First-principles data

PET-OMat-S (machine-learned potential) run on Pb2TiVO6 (space group P4/mmm) finished: elastic modulus C44 = 89.59 GPa
HSE06 hybrid DFT run on SrTiO3 (space group P63/mmc), +2% uniaxial strain along [1-100], other dimensions held finished: theoretical direct band gap = 3.310 eV; vs experiment: unstrained SrTiO3 (cubic perovskite, Pm-3m): smallest direct gap = 3.77 eV (single crystal, 300 K, spectroscopic ellipsometry)